DFT results

Within DFT (PBEsol), PtNiTe2 (P-3m1) (+0.75% uniaxial strain along [1-100]) is found to have a DOS within ~0.2 eV of EF of 0.648 states/eV per atom.

Within DFT (r2SCAN), LiNi (Pm-3m) is found to have a calculated band-gap energy of 0.0 eV.

Within DFT (PBEsol), YLuO3 (P-3m1) (on the lattice of LaLuO3) is found to have a hole conductivity effective mass (directional harmonic mean) of 0.934 m_e.

ordered W0.5Mo0.5SeTe (P-6m2) (+2.25% uniaxial strain along [1-100]) was studied in rVV10 (remark: doubtful), where its hole conductivity effective mass (directional harmonic mean) equals 0.783 m_e.

Pb2SeSO6 (Pm) was studied in SCAN, where its formation energy from the elements equals -1.3 eV/atom.

Within DFT (PBE), Lu2Ni2In (P4/mbm) is found to have a magnetic moment of 0.0 μ_B/atom.

Mn2CuTa2O8 (P-1) was studied in PBE+U, where its magnetic moment equals 0.0 μ_B/atom.

Within SCAN, Li2MnV3O8 (P63mc) (+4.5% shear strain between [1-100] and [0001]) is found to have a magnetic moment of 0.6 μ_B/atom.

Within DFT (PBE), Ba2LaNbO6 (C2/m) (-1% biaxial strain in the (100) plane) is found to have an electron effective mass of 0.83 m_e.

ordered PbS0.875Se0.125 (P2/m) (+0.75% biaxial strain in the (001) plane) was studied in DFT (r2SCAN), where its ΔE vs. the undeformed cell equals 0.747 meV per atom and its average in-plane stress (tensile positive) equals 0.614 GPa.

Within DFT (r2SCAN), Pd2CuSn (P3m1) (at 8 GPa) is found to have a DOS within ~0.4 eV of EF of 0.450 states/eV per atom.

Within DFT (PBE), In2NAs (P3m1) (+0.5% biaxial strain in the (0001) plane) is found to have a DOS within ~0.2 eV of EF of 0.200 states/eV per atom, a ΔE vs. the undeformed cell of 0.334 meV per atom and an average in-plane stress (tensile positive) of 0.588 GPa.

Within PET-OMAD-S+D3(BJ) (machine-learned potential), ZrPtS4 (P2/m) is found to have an atomic volume of 18 Å3/atom.

InGa4N2Sb3 (R3m) was studied in PET-OMat-S (machine-learned potential), where its lowest ω_opt(Γ) (< 0 if imaginary) equals 19.95 cm^-1.

Within DFT (PBEsol), Sn2BiTaO6 (P4/mmm) is found to have a lowest ω_opt(Γ) (< 0 if imaginary) of -223.6 cm^-1.

Y2GaSn2As (Amm2) (-1.6% uniaxial strain along [100]) was studied in DFT (PBE), where its calculated band-gap energy equals 0.0 eV.

Within DFT (PBE), HfZrN2 (C2/m) is found to have an atomic volume of 12 Å3/atom.

ordered AlP0.25As0.75 (Pmm2) was studied in DFT (PBE), where its formation energy from the elements equals -0.5 eV/atom.

ordered In0.5Al1.5NP (Pm) was studied in DFT (PBE), where its Hill-averaged shear modulus GH equals 57.00 GPa, its Hill Young's modulus EH equals 145.9 GPa, its isotropic Poisson ratio (VRH) equals 0.280, its HV (empirical estimate) equals 8.607 GPa, its speed of sound (longitudinal, polycrystalline) equals 7.145 km/s and its transverse wave speed cT in a polycrystalline solid equals 3.953 km/s.

Within DFT-LDA, ZnWO4 (I41/a) (remark: doubtful: it includes the strain energy of another functional's geometry) is found to have a formation energy from the elements of -2.1 eV/atom. In the lab, ZnWO4 (monoclinic, P2/c) shows a formation enthalpy of -1273.8 kJ/mol (298 K).

Within DFT (PBEsol), tetragonal Ta5Si3 (started as Fmmm) is found to have an atomic volume of 16 Å3/atom. Measurements on it find a volume of 15.76 Å³/atom (diffraction).

Within DFT (PBEsol), Zr2TiGeO8 (Cm) (-2.4% biaxial strain in the (010) plane) (remark: doubtful) is found to have an electron effective mass of 4.30 m_e.

KLuS2 (R-3m) was studied in DFT (PBEsol), where its static relative permittivity equals 12.

Within DFT (PBE), rock-salt MnS (remark: not the ground state) is found to have a DOS within ~0.2 eV of EF of 0.532 states/eV per atom, a mean Fermi velocity ⟨vF⟩ of 5.587 10⁵ m/s, a spin polarization P close to the Fermi level of -8.33 %, a Hill-averaged shear modulus GH of 40.12 GPa, a Hill Young's modulus EH of 96.51 GPa and an elastic stiffness coefficient c11 of 114.0 GPa. In experiments on MnS (Fm-3m), the C11 is 143 GPa (NaCl structure).

Within PET-OMat-S (machine-learned potential), Al4NPSb2 (R3m) (remark: without LO-TO splitting) is found to have a highest-frequency Γ mode without LO–TO splitting of 689 cm^-1.

Within DFT (PBEsol), a 2D sheet of ZrS2 is found to have an EA of 5.3 eV.

tetrataenite (NiFe) (+1.5% biaxial strain in the (100) plane) was studied in DFT (PBEsol), where its atomic volume equals 11 Å3/atom. In experiments on unstrained NiFe (P4/mmm), the volume is 11.49 Å³/atom (diffraction).

CoZnO3 (R-3) (-1% uniaxial strain along [0001]) was studied in MACE-MPA-0 (machine-learned potential), where its ΔE vs. the undeformed cell equals 0.505 meV per atom and its σ_uniaxial (tensile > 0) equals -1.697 GPa.

Within PET-MAD-S 1.6 (machine-learned potential), ordered Ge0.25Si0.75O2 (Cmmm) (+3% biaxial strain in the (010) plane) (remark: without LO-TO splitting) is found to have a highest-frequency Γ mode without LO–TO splitting of 880 cm^-1.

Within DFT (PBE), NaCl-type ZrS (remark: doubtful) is found to have a DOS within ~0.2 eV of EF of 0.677 states/eV per atom and a mean Fermi velocity ⟨vF⟩ of 8.012 10⁵ m/s.

SbTe4 (P4/mcc) was studied in SCAN, where its calculated band-gap energy equals 0.0 eV.

Within LAK, PdPtSbI (P3m1) is found to have a DOS within ~0.2 eV of EF of 0.425 states/eV per atom and a mean Fermi velocity ⟨vF⟩ of 4.621 10⁵ m/s.